Simulation summary

V₂Ni₃O₈ in Cmce, Hf dopant on a vanadium site (Hf_V), 1 out of 4 by r²SCAN => calculated width of the largest electronic gap close to EF 1.176 eV, calculated energy gap between occupied and unoccupied states 0.000 eV [lab value: undoped V2Ni3O8 (Kagome staircase, commensurate antiferromagnetic state, Cmce): band gap = 2.35 eV (single crystal, 1.6 K, optical absorption)]
stannite-type SnZnCu₂Se₄, Ga dopant on a Cu site (Ga_Cu), 1 out of 10 by HSE (remark: doubtful) => calculated width of the largest electronic gap close to EF 0.380 eV [lab value: undoped SnZnCu2Se4 (I-4): band gap = 1.0 eV (direct)]
Zn₄CdTe₅ in I4̄ by r²SCAN => calculated width of the largest electronic gap close to EF 1.631 eV, calculated energy gap between occupied and unoccupied states 1.631 eV
BiInS3 in Pnma, As substituting for Bi, 1 in 8 by GGA-PBEsol => calculated width of the largest electronic gap close to EF 1.360 eV, calculated energy gap between occupied and unoccupied states 1.360 eV [lab value: BiInS3 (Pnma): band gap = 1.3 eV (film, 500 nm, optical absorption)]
ZnFePO5 in P-1, neutral Fe-on-Zn antisite, 32-atom cell by HISS (remark: doubtful) => calculated width of the largest electronic gap close to EF 3.042 eV
GaAl2Sb3 in Cc, Te substituting for Sb (site 1 of 3), 4.17% Te by r²SCAN => calculated width of the largest electronic gap close to EF 1.189 eV, calculated energy gap between occupied and unoccupied states 0.000 eV
NbVO₄ in P2/c, N dopant on an O site (N_O) (next to 2 Nb and 1 V), 1 out of 16 by r²SCAN (remark: doubtful) => calculated width of the largest electronic gap close to EF 1.410 eV
AlBaBO₃F₂ in P6₃/m, neutral Al vacancy (V_Al), 48 atoms per supercell by r²SCAN => calculated width of the largest electronic gap close to EF 5.664 eV, calculated energy gap between occupied and unoccupied states 0.860 eV [lab value: undoped AlBaBO3F2 (P-62c): optical gap = 7.52 eV (UV absorption edge)]